DFT results

PbZn₃Te₄ (space group P4̄3m, #215)
functional: PBEsol
volume: 32.1 A^3/atom

Nb₂TiAu₂ (space group I4/mmm, #139)
functional: MACE-MPA-0 (machine-learned potential)
VRH shear modulus G: 57.37 GPa
isotropic Young's modulus in the Voigt–Reuss–Hill (VRH) scheme: 156.0 GPa
elastic modulus C11: 230.7 GPa
elastic modulus C12: 185.6 GPa
elastic modulus C13: 141.1 GPa
elastic modulus C33: 265.0 GPa

bismuth oxysulfide (space group Pnnm, #58), uniaxially strained by +1% along [001], zero transverse strain
functional: PET-MAD-S 1.6 (machine-learned potential)
wavenumber of the lowest-lying optical phonon at the Brillouin zone centre (negative if imaginary): 13.15 cm⁻¹

AgLiCdSiS4 (space group I-4)
functional: Hartree-Fock
VRH shear modulus G: 21.01 GPa
isotropic Young's modulus in the Voigt–Reuss–Hill (VRH) scheme: 54.40 GPa
elastic modulus C11: 70.78 GPa
elastic modulus C12: 42.14 GPa
elastic modulus C13: 31.09 GPa

double perovskite strontium aluminum tantalate (space group Fm3̄m, #225), pressurized to 8 GPa
functional: LDA
theoretical E_gap: 3.70 eV

Y2H2Se3S (space group Pm)
functional: rVV10
electron effective mass m*: 1.05 m0

Mg4CdO5 (space group C2/m)
functional: PET-MAD-S 1.6 (machine-learned potential)
VRH shear modulus G: 101.7 GPa
isotropic Young's modulus in the Voigt–Reuss–Hill (VRH) scheme: 249.0 GPa
Poisson's ratio (Hill): 0.224
polycrystalline longitudinal sound velocity: 7.745 km s⁻¹
S-wave velocity of the polycrystalline material: 4.621 km s⁻¹
Debye temperature (elastic): 704.6 K

Rb2Ba2BiSb (space group P-4m2)
functional: PBEsol
remark: doubtful
direction-averaged hole mass m_h (harmonic mean): 1.445 m0

Co₄GaAlSn₂ (space group Pmmm, #47)
functional: MACE-MPA-0 (machine-learned potential)
E_form: -0.12 eV/atom

Rb₂KTlI₄ (space group P2/m, #10)
functional: revTPSS
remark: doubtful
direction-averaged hole mass m_h (harmonic mean): 1.708 m0

TaAsP (space group P4/nmm, #129)
functional: HSE06
theoretical E_gap: 0.00 eV

stishovite (silicon dioxide)
functional: PET-OMat-S (machine-learned potential)
average lattice thermal conductivity at 300 K: 65.05 W m-1 K-1
in-plane (⊥ c) lattice thermal conductivity at 300 K: 51.10 W m-1 K-1
lattice thermal conductivity in the c direction at 300 K: 92.95 W m-1 K-1
average lattice thermal conductivity of the isotopically pure crystal at 300 K: 66.23 W m-1 K-1
experiment: thermal conductivity 80 W/(m K) (single crystal, 295 K, time-domain thermoreflectance)

Cs₃TeO₃F₃ (space group R3, #146)
functional: r²SCAN
remark: doubtful: two programs disagree under PBEsol
c: 16.48 Å

NaK₃TiS₄ (space group P4̄3m, #215)
functional: TASK
remark: doubtful
electron effective mass m*: 4.88 m0

NbOsP (space group F-43m)
functional: r²SCAN
wavenumber of the lowest-lying optical phonon at the Brillouin zone centre (negative if imaginary): 233.9 cm⁻¹

Rb2Na4Ag2SO3 (space group Pm)
functional: PBEsol
volume: 21.3 A^3/atom